Computed values

| Compound | Symmetry | experimental value | Method | Bulk modulus [GPa] |
|---|---|---|---|---|
| La1 Sn6 Y1 | No. 225 | - | r2SCAN | 61 |
| YMgB5O10 | P21/c | - | r2SCAN | 159 |
| Hf1 La2 O6 Ru1 | No. 14 | - | r2SCAN | 180 |
| Cs1 Gd2 O4 Rb1 | No. 59 | - | r2SCAN | 82 |
| gallium tantalate | No. 109 | - | r2SCAN | 233 |
| AgO | P21/c | - | r2SCAN | 76 |
| Hf2 Rb1 Sc1 Te6 | No. 162 | - | r2SCAN+rVV10 | 20 |
| iron monoaluminide | No. 123 | FeAl (Pm-3m): bulk modulus 152 GPa | r2SCAN | 141 |